formula & space group & measured & theory & E_f [eV per atom] \\
\hline
Pr2Pt2In & P4/mbm & - & r2SCAN meta-GGA & -1.09 \\
SrPd2Si2 & I4/mmm & - & r2SCAN meta-GGA & -0.76 \\
W2Co3Ru3 & Pm & - & r2SCAN meta-GGA & 0.03 \\
Cu3Au-type VPt3 & - & VPt3 (I4/mmm): formation enthalpy = -110 kJ/mol (direct synthesis calorimetry at 1473 K) & r2SCAN meta-GGA & -0.52 \\
Cs2PtTe3 & Cmcm & - & r2SCAN+rVV10 & -0.86 \\
Sr2CrGeO6 & Fm-3m & - & r2SCAN meta-GGA & -2.55 \\
MgCdBe2Te4 & I-4 & - & r2SCAN meta-GGA & -0.61 \\
Sr2Cu2Ga & Immm & - & r2SCAN meta-GGA & -0.20 \\
MgScZr3CN4 & Imm2 & - & r2SCAN meta-GGA & -1.68 \\
CuNi14CoTh16N32 & I4/m & - & r2SCAN meta-GGA & -1.06 \\
Co3IrGe3Sb6Se3 & R3 & - & r2SCAN+rVV10 & -0.22 \\
TeSe5 & C2 & - & r2SCAN+rVV10 & -0.01 \\
KInF3 & P21/c & - & r2SCAN+rVV10 & -2.73 \\
LaSc18Hf5N24 & I4/mmm & - & r2SCAN meta-GGA & -2.11 \\
Ni2Ga3 & P3m1 & - & r2SCAN meta-GGA & -0.37 \\
Ba2HfSnO6 & Fm-3m & - & r2SCAN+rVV10 & -3.16 \\